Simulation summary

| Compound | Space group | System | experimental value | Functional | Remark | Result |
|---|---|---|---|---|---|---|
| WO3 | Pm-3m | -0.75% biaxial strain in the (110) plane | unstrained WO3 (P21/c): smallest direct gap 3.5 eV (direct optical gap, photoelectrochemical) | GW (G0W0@PBE) | - | calculated lowest direct bandgap 2.037 eV |
| CdGeCl6 | - | 2D sheet, on the lattice of CdSiCl6 | - | LDA | - | EA 5.50 eV |
| NbSnTe4 | - | 2D sheet | - | PBE | - | workfunction 5.16 eV |
| L12 Pt3Al | - | -0.8% biaxial strain in the (001) plane | - | PBEsol | - | density of states within about 0.2 eV of the Fermi energy 0.664 states/eV per atom; average electron speed at the Fermi level 3.876 10⁵ m/s; elastic strain energy 2.248 meV per atom; mean biaxial stress (tension positive) -2.940 GPa |
| Zr2CIn MAX phase | - | - | - | r2SCAN | - | density of states within about 0.2 eV of the Fermi energy 0.268 states/eV per atom |
| PdCo2Ni | P2_1/m | -1% biaxial strain in the (100) plane | - | PBEsol | - | longest Ni–neighbour distance in the first coordination sphere 2.624 Å; εzz (z normal to the (100) plane) 0.868 % |
| half-Heusler DyPtBi | - | - | a = 6.644 Å (single crystal) | PBE | not the ground state | crystallographic density Dx 12.08 g/cc; average distance from each atom to its closest neighbor 2.936 Å; a 6.779 Å; average of the 4 shortest interatomic distances from the Dy site 2.936 Å |
| AlB3N4 | Imm2 | - | - | PET-OMAD-S+D3(BJ) (machine-learned potential) | - | volume per atom 10.2 Å³ per atom |